Simulation summary

compound, symmetry, case, method, remark, result, measured
YScO3, P-1, -, r²SCAN, -, calculated widest band gap in the vicinity of the Fermi level 4.643 eV; calculated energy gap between occupied and unoccupied states 4.643 eV, "YScO3 (phase not stated): band gap = 5.8 eV (film, co-sputtered on Ge)"
Ba2NaAgCu2O4, "P-1, triclinic", "Pb(Cu) defect (6-fold site), 1 in every 6 substituted", HSE, -, calculated widest band gap in the vicinity of the Fermi level 1.297 eV; calculated energy gap between occupied and unoccupied states 1.297 eV; total magnetic moment per cell 1 μ_B; maximum local spin moment 0.073 μ_B, -
Sr2TlAsI2, "P-6m2, hexagonal", "V(As)× defect, 24-atom supercell, +0.75% in-plane biaxial strain, (0001)-oriented in the ordered crystal's frame", HSE, doubtful, calculated widest band gap in the vicinity of the Fermi level 0.293 eV; total magnetic moment per cell 1 μ_B, -
ordered Cd0.25Zn0.75O, "P3m1, trigonal", -, HSE06@PBE, -, calculated widest band gap in the vicinity of the Fermi level 1.753 eV; calculated energy gap between occupied and unoccupied states 1.753 eV, "Cd0.25Zn0.75O (alloy, P63mc): band gap = 2.46 eV (film, near-band-edge luminescence)"
Ba3HfTi2O9, "Pmm2, orthorhombic", -, r²SCAN, -, calculated widest band gap in the vicinity of the Fermi level 2.559 eV; calculated energy gap between occupied and unoccupied states 2.559 eV, -
La2FeAlO6, R-3, -, B3LYP, not the ground state, calculated widest band gap in the vicinity of the Fermi level 3.632 eV; calculated energy gap between occupied and unoccupied states 3.632 eV; maximum local spin moment 3.987 μ_B, -
CaCN2, C2/m, "neutral C vacancy, under -0.5% of biaxial strain in the (0001) plane, 32-atom cell", WC, -, calculated widest band gap in the vicinity of the Fermi level 2.385 eV; calculated energy gap between occupied and unoccupied states 0.924 eV, -
ordered Hf0.25Zr0.75O2, "I-42m, tetragonal", "Hf(Zr)× defect (site 2 of 2), 24-site supercell", GGA-PBEsol, -, calculated widest band gap in the vicinity of the Fermi level 4.174 eV; calculated energy gap between occupied and unoccupied states 4.174 eV, -
ordered In0.5Al0.5Sb, "R3m, rhombohedral", -, PBE+D4, -, calculated widest band gap in the vicinity of the Fermi level 0.469 eV; calculated energy gap between occupied and unoccupied states 0.469 eV, -
SbSI, "Pnma, orthorhombic", -, PBE+D3(BJ), -, calculated widest band gap in the vicinity of the Fermi level 1.559 eV; calculated energy gap between occupied and unoccupied states 1.559 eV, "band gap = 1.89 eV (paraelectric orthorhombic Pnma, single crystal, 300 K, optical absorption spectroscopy)"
Cs2MnTe2, "C2/c, monoclinic", "V(Te)× defect, 30-site supercell", HSEsol, -, calculated widest band gap in the vicinity of the Fermi level 1.745 eV; calculated energy gap between occupied and unoccupied states 1.745 eV; total magnetic moment per cell 0.000 μ_B; maximum local spin moment 4.529 μ_B, -
MgZnSiO4, "Imma, orthorhombic", "Si(Mg)× defect, 28-site supercell", AM05, -, calculated widest band gap in the vicinity of the Fermi level 1.504 eV; calculated energy gap between occupied and unoccupied states 1.001 eV, -
GeSi4, Imma, -, GGA-PBE, -, calculated widest band gap in the vicinity of the Fermi level 0.493 eV; calculated energy gap between occupied and unoccupied states 0.493 eV, "Si0.8Ge0.2 (alloy, amorphous): optical gap = 1.62 eV (film, hydrogenated (a-Si1-xGex:H), glow discharge)"
tetragonal PbTiO3, -, "N(O) defect (1-fold site), x_N = 16.7%", HSE, -, calculated widest band gap in the vicinity of the Fermi level 1.528 eV; calculated energy gap between occupied and unoccupied states 0.000 eV; maximum local spin moment 0.534 μ_B, -
ordered MgSn0.5Si0.5N2, "I-4, tetragonal", "Si(i)× defect, 32-site supercell", PBE0, -, calculated widest band gap in the vicinity of the Fermi level 2.423 eV; calculated energy gap between occupied and unoccupied states 2.423 eV, -
TiSnS2Se2, P3m1, "Cl substituting for S (next to 3 Sn), 1 in 8", PBE0, -, calculated widest band gap in the vicinity of the Fermi level 0.675 eV; calculated energy gap between occupied and unoccupied states 0.000 eV, -